Formula; Symmetry; System; Method; Remark; Result; lab value
Ta2Mo2S7Se; P3m1; -0.75% biaxial strain in the (0001) plane; PBE+D3(BJ); -; ε_⊥ (normal to the (0001) plane) 0.200 %; -
Ge₉C; R3m, No. 160; -; r2SCAN meta-GGA; -; computed band-gap energy 0.00 eV; -
Al₃P₂As; P3m1, No. 156; -; r2SCAN+D3(BJ); -; V/N 21.1 Å3/atom; -
TiSSe; -; 2D sheet; rSCAN; -; DOS within ~0.2 eV of E_F 0.139 states/eV per atom; -
SrTiO₃ (strontium titanium oxide); P6₃/mmc, No. 194; +2.4% biaxial strain in the (0001) plane; rigid-ion Morse (force field); -; "energy relative to the unstrained structure 13.40 meV per atom; average of the two in-plane principal stresses (tension taken as positive) 6.838 GPa"; -
ordered Mg₀.₅Zn₀.₅GeO₃; Cm, No. 8; -; r2SCAN meta-GGA; -; formation energy per atom -1.89 eV atom⁻¹; -
defect chalcopyrite HgGa2S4; I-4; +1.5% biaxial strain in the (001) plane; GW (G0W0@PBEsol); -; computed smallest direct gap 2.606 eV; unstrained HgGa2S4 (I-4): smallest direct gap = 2.85 eV (single crystal, 300 K, approximate, onset of direct transitions, Schottky barrier photosensitivity spectrum)
Ge3Si; C2/m; -; PET-OMat-S (machine-learned potential); -; V/N 22.9 Å3/atom; -
S; P3221; at 4.5 GPa; revPBE+D3; -; electron band mass 0.79 m₀; -
Li₂V₂O₃Te₃; R3, No. 146; -; GGA-PBEsol; -; V/N 17.6 Å3/atom; -
ordered WS₁.₅Te₀.₅; P3̄m1, No. 164; P3m1 order with 5% unlike pairs; PBE+D3(BJ); doubtful: the gap is so narrow that the bands may be inverted; hole effective mass (harmonic mean over directions) 0.704 m₀; -
ordered PbHf₀.₅Ti₀.₅O₃; P4/mmm, No. 123; -; r2SCAN meta-GGA; doubtful: it includes the strain energy of another functional's geometry; formation energy per atom -2.70 eV atom⁻¹; -
Ga₂Al₂PN₃; Pmm2, No. 25; -; DFT-LDA; -; DOS within ~0.4 eV of E_F 0.039 states/eV per atom; -
Hf₂VC₃ (hafnium vanadium carbide); I4/mmm, No. 139; -; PET-OMat-S (machine-learned potential); -; "Hill shear modulus 171.4 GPa; isotropic Young's modulus in the Voigt–Reuss–Hill (VRH) scheme 415.7 GPa; second-order elastic constant C11 463.9 GPa; second-order elastic constant C12 151.8 GPa; second-order elastic constant C13 104.3 GPa; second-order elastic constant C33 518.9 GPa"; -
H₁₂CuSnN₂O₆; P1̄, No. 2; -; rev-vdW-DF2; doubtful; electron band mass 3.31 m₀; -
ordered PbS₀.₅Se₀.₂₅Te₀.₂₅; Pm, No. 6; +1.5% biaxial strain in the (100) plane; LDA (VWN); doubtful: the gap is so narrow that the bands may be inverted; electron band mass 0.31 m₀; -
Rh-Cu-Al compound RhCuAl₄; Cmmm, No. 65; -; GGA-PBEsol; -; V/N 16.4 Å3/atom; -
Sc₄InAlN₆ (scandium indium aluminum nitride); Cm, No. 8; -; WC; -; electron band mass 0.39 m₀; -
LaAlGe (lanthanum aluminum germanide); I4₁md, No. 109; +1.5% uniaxial strain along [110]; GGA-PBE; -; average lateral strain -0.214 %; -
ordered CdS₀.₅Se₀.₅; P3m1, No. 156; -; GGA-PBEsol; -; electron band mass 0.08 m₀; -
ordered CuGa₀.₅Al₀.₅O₂; C2/m, No. 12; -; GGA-PBE; without LO-TO splitting; highest-frequency Γ mode without LO–TO splitting 703 cm^-1; -
cubic PbTiO₃; -; -; DFT-LDA; -; computed smallest direct gap 1.525 eV; -
Ga₂InP₂As; Imm2, No. 44; -; GGA-PBE; -; computed smallest direct gap 0.789 eV; -
anatase-type SnO₂; -; -; PBE+D3; -; V/N 13.9 Å3/atom; SnO2 (P42/mnm): volume = 11.91 Å³/atom (diffraction)